Simulation summary

formula  symmetry  system  functional  remark  result  lab value
ScInGa2O6  R3  -  DFT-PBEsol  -  Voigt–Reuss–Hill shear modulus 79.45 GPa; aggregate Young's modulus Y (VRH) 209.7 GPa; elastic stiffness constant C11 329.8 GPa; elastic stiffness constant C12 163.0 GPa; elastic stiffness constant C13 126.3 GPa  -
trigonal SrAl2NbO6  #164  -  MACE-MPA-0 (machine-learned potential)  -  Voigt–Reuss–Hill shear modulus 53.18 GPa; aggregate Young's modulus Y (VRH) 141.9 GPa; elastic stiffness constant C11 163.6 GPa; elastic stiffness constant C12 105.0 GPa; elastic stiffness constant C13 129.5 GPa; elastic stiffness constant C33 306.6 GPa  -
rock-salt LaP  -  -  DFT-PBE  -  Voigt–Reuss–Hill shear modulus 46.18 GPa; aggregate Young's modulus Y (VRH) 114.7 GPa; elastic stiffness constant C11 166.5 GPa; elastic stiffness constant C12 27.87 GPa; elastic stiffness constant C44 35.00 GPa  -
tetragonal Ba2TiZrO6  #123  -  DFT (r2SCAN)  -  Voigt–Reuss–Hill shear modulus 107.8 GPa; aggregate Young's modulus Y (VRH) 266.7 GPa; elastic stiffness constant C11 314.9 GPa; elastic stiffness constant C12 95.39 GPa; elastic stiffness constant C13 95.80 GPa  -
orthorhombic Zr2HfSiO8  #65  -  MACE-MPA-0 (machine-learned potential)  -  Voigt–Reuss–Hill shear modulus 95.07 GPa; aggregate Young's modulus Y (VRH) 246.1 GPa  -
InGaN2  P3m1  -  PET-MAD-S 1.6 (machine-learned potential)  -  Voigt–Reuss–Hill shear modulus 73.76 GPa; aggregate Young's modulus Y (VRH) 191.6 GPa; elastic stiffness constant C11 257.7 GPa; elastic stiffness constant C12 112.2 GPa; elastic stiffness constant C13 93.57 GPa; elastic stiffness constant C33 317.1 GPa  -
tetragonal Ga3P2As  #119  fixed In3P2As cell  DFT-PBEsol  doubtful  Voigt–Reuss–Hill shear modulus 32.50 GPa; aggregate Young's modulus Y (VRH) 64.34 GPa; elastic stiffness constant C11 66.61 GPa; elastic stiffness constant C12 -5.47 GPa; elastic stiffness constant C13 1.82 GPa; elastic stiffness constant C33 59.62 GPa  -
LiSr2InSb2  Pmn21  -  PET-MAD-S 1.6 (machine-learned potential)  -  Voigt–Reuss–Hill shear modulus 15.94 GPa; aggregate Young's modulus Y (VRH) 40.81 GPa  -
rhombohedral ZnGeN2  #160  -  PBE+D3  -  Voigt–Reuss–Hill shear modulus 71.79 GPa; aggregate Young's modulus Y (VRH) 184.8 GPa; elastic stiffness constant C11 256.5 GPa; elastic stiffness constant C12 104.6 GPa; elastic stiffness constant C13 73.39 GPa; elastic stiffness constant C33 287.8 GPa  -
ZrTaGe2  Pmmm  -  DFT-PBE  -  Voigt–Reuss–Hill shear modulus 58.87 GPa; aggregate Young's modulus Y (VRH) 153.5 GPa  -
Ga2AlAs3  Imm2  -  GFN1-xTB (tight binding)  -  Voigt–Reuss–Hill shear modulus 28.53 GPa; aggregate Young's modulus Y (VRH) 73.65 GPa  -
cubic Sc3GaC  #221  -  PBE+rVV10L  -  Voigt–Reuss–Hill shear modulus 88.03 GPa; aggregate Young's modulus Y (VRH) 205.7 GPa; elastic stiffness constant C11 237.9 GPa; elastic stiffness constant C12 36.12 GPa; elastic stiffness constant C44 80.36 GPa; VRH Poisson's ratio 0.168  -
rutile VO2  P42/mnm  -  PET-OMat-S (machine-learned potential)  doubtful: it relaxed to a cell whose proportions differ from the given one's by over 8%  Voigt–Reuss–Hill shear modulus 111.5 GPa; aggregate Young's modulus Y (VRH) 287.0 GPa; elastic stiffness constant C11 313.1 GPa; elastic stiffness constant C12 193.8 GPa; elastic stiffness constant C13 161.9 GPa; elastic stiffness constant C33 355.6 GPa  -
wurtzite AlAs  P63mc  -  RPBE+D3  -  Voigt–Reuss–Hill shear modulus 39.37 GPa; aggregate Young's modulus Y (VRH) 99.75 GPa; elastic stiffness constant C11 128.5 GPa; elastic stiffness constant C12 49.00 GPa; elastic stiffness constant C13 33.30 GPa  AlAs (F-43m): shear modulus 42.4 GPa, Young's modulus 116 GPa
KLi2AuO2  I4mm  -  DFT-PBE  -  Voigt–Reuss–Hill shear modulus 22.38 GPa; aggregate Young's modulus Y (VRH) 58.85 GPa; elastic stiffness constant C11 66.66 GPa; elastic stiffness constant C12 37.74 GPa; elastic stiffness constant C13 41.51 GPa  -
Pb3GeSn2  Imm2  -  SevenNet-0 (machine-learned potential)  doubtful: it relaxed to a cell whose proportions differ from the given one's by over 8%  Voigt–Reuss–Hill shear modulus 3.59 GPa; aggregate Young's modulus Y (VRH) 10.37 GPa; VRH Poisson's ratio 0.442; polycrystalline longitudinal sound velocity 2.278 km/s; vt (polycrystal) 0.733 km/s; elastic Debye temperature θD 73.53 K  -
tetragonal SrTiO3  -  -  DFT-PBE  -  Voigt–Reuss–Hill shear modulus 89.92 GPa; aggregate Young's modulus Y (VRH) 228.8 GPa  SrTiO3 (Pm-3m): Young's modulus 285 GPa; SrTiO3 (cubic perovskite, Pm-3m): shear modulus 117 GPa
Ta4B3  R3m  -  PET-OMAD-S (machine-learned potential)  -  Voigt–Reuss–Hill shear modulus 72.13 GPa; aggregate Young's modulus Y (VRH) 195.1 GPa; elastic stiffness constant C11 369.9 GPa; elastic stiffness constant C12 132.8 GPa; elastic stiffness constant C13 155.3 GPa; elastic stiffness constant C33 355.3 GPa  -
NaLiSc2Se4  P4/mmm  -  PET-OMAD-S (machine-learned potential)  -  Voigt–Reuss–Hill shear modulus 37.72 GPa; aggregate Young's modulus Y (VRH) 93.90 GPa; elastic stiffness constant C11 122.1 GPa; elastic stiffness constant C12 21.47 GPa; elastic stiffness constant C13 22.71 GPa; elastic stiffness constant C33 182.3 GPa  -
rhombohedral InScO3  #155  -  MACE-MPA-0+D3(BJ) (machine-learned potential)  -  Voigt–Reuss–Hill shear modulus 69.86 GPa; aggregate Young's modulus Y (VRH) 183.8 GPa; elastic stiffness constant C11 278.0 GPa; elastic stiffness constant C12 140.1 GPa; elastic stiffness constant C13 111.2 GPa; elastic stiffness constant C33 229.7 GPa  -
tetragonal Ga3NAs2  #119  fixed Al3NAs2 cell  PET-OMat-S (machine-learned potential)  -  Voigt–Reuss–Hill shear modulus 51.79 GPa; aggregate Young's modulus Y (VRH) 132.6 GPa; elastic stiffness constant C11 192.4 GPa; elastic stiffness constant C12 41.58 GPa; elastic stiffness constant C13 74.50 GPa; elastic stiffness constant C33 140.8 GPa  -
monoclinic Hf3ZrS5Se3  #6  -  PET-OMAD-S+D3(BJ) (machine-learned potential)  -  Voigt–Reuss–Hill shear modulus 32.66 GPa; aggregate Young's modulus Y (VRH) 79.23 GPa  -
trigonal TaNbC2  #164  -  PET-OMAD-S (machine-learned potential)  -  Voigt–Reuss–Hill shear modulus 163.2 GPa; aggregate Young's modulus Y (VRH) 411.5 GPa; elastic stiffness constant C11 468.6 GPa; elastic stiffness constant C12 117.3 GPa; elastic stiffness constant C13 213.4 GPa; elastic stiffness constant C33 613.3 GPa  -
rhombohedral YInN2  #166  -  SevenNet-l3i5 (machine-learned potential)  -  Voigt–Reuss–Hill shear modulus 75.77 GPa; aggregate Young's modulus Y (VRH) 197.7 GPa; elastic stiffness constant C11 292.0 GPa; elastic stiffness constant C12 131.0 GPa; elastic stiffness constant C13 97.47 GPa; elastic stiffness constant C33 284.3 GPa  -
AuAgZn2  Fm-3m  -  MACE-MPA-0 (machine-learned potential)  -  Voigt–Reuss–Hill shear modulus 18.63 GPa; aggregate Young's modulus Y (VRH) 52.69 GPa; elastic stiffness constant C11 107.5 GPa; elastic stiffness constant C12 100.1 GPa; elastic stiffness constant C44 45.76 GPa; VRH Poisson's ratio 0.414  -
rhombohedral HfTaV4  #166  -  PET-MAD-S 1.6 (machine-learned potential)  -  Voigt–Reuss–Hill shear modulus 48.40 GPa; aggregate Young's modulus Y (VRH) 129.7 GPa; elastic stiffness constant C11 196.4 GPa; elastic stiffness constant C12 99.59 GPa; elastic stiffness constant C13 108.1 GPa; elastic stiffness constant C33 193.3 GPa  -
antifluorite Mg2Ge  -  -  AM05  -  Voigt–Reuss–Hill shear modulus 43.42 GPa; aggregate Young's modulus Y (VRH) 102.1 GPa; elastic stiffness constant C11 111.1 GPa; elastic stiffness constant C12 23.01 GPa; elastic stiffness constant C44 43.03 GPa; VRH Poisson's ratio 0.175  shear modulus 46.8 GPa (Voigt average from measured stiffnesses), C11 117.9 GPa (sound velocities), C12 23 GPa, C44 46.5 GPa
monoclinic Cd6S3Se2Te  #10  -  PET-OMat-S (machine-learned potential)  -  Voigt–Reuss–Hill shear modulus 19.25 GPa; aggregate Young's modulus Y (VRH) 49.03 GPa  -
orthorhombic PdCo3  #47  -  PET-OMat-S (machine-learned potential)  -  Voigt–Reuss–Hill shear modulus 83.09 GPa; aggregate Young's modulus Y (VRH) 214.0 GPa; VRH Poisson's ratio 0.288; polycrystalline longitudinal sound velocity 5.362 km/s; vt (polycrystal) 2.927 km/s; elastic Debye temperature θD 423.1 K  -
monoclinic CoZnO2  #8  -  MACE-MPA-0 (machine-learned potential)  -  Voigt–Reuss–Hill shear modulus 41.86 GPa; aggregate Young's modulus Y (VRH) 113.5 GPa  -
zinc-blende BP  -  -  DFT (LDA)  -  Voigt–Reuss–Hill shear modulus 168.8 GPa; aggregate Young's modulus Y (VRH) 383.9 GPa; energy difference ΔE with respect to the P63/mmc phase -475.6 meV per atom; VRH Poisson's ratio 0.137; empirically estimated Vickers hardness 25.49 GPa  shear modulus 136 GPa, Young's modulus 324 GPa, Poisson's ratio 0.19, Knoop hardness 3200 kgf/mm² (cubic, 298 K)
rhombohedral Cd6SSe5  #146  -  SevenNet-l3i5 (machine-learned potential)  -  Voigt–Reuss–Hill shear modulus 13.85 GPa; aggregate Young's modulus Y (VRH) 37.80 GPa; elastic stiffness constant C11 65.66 GPa; elastic stiffness constant C12 39.93 GPa; elastic stiffness constant C13 33.16 GPa; elastic stiffness constant C33 75.36 GPa  -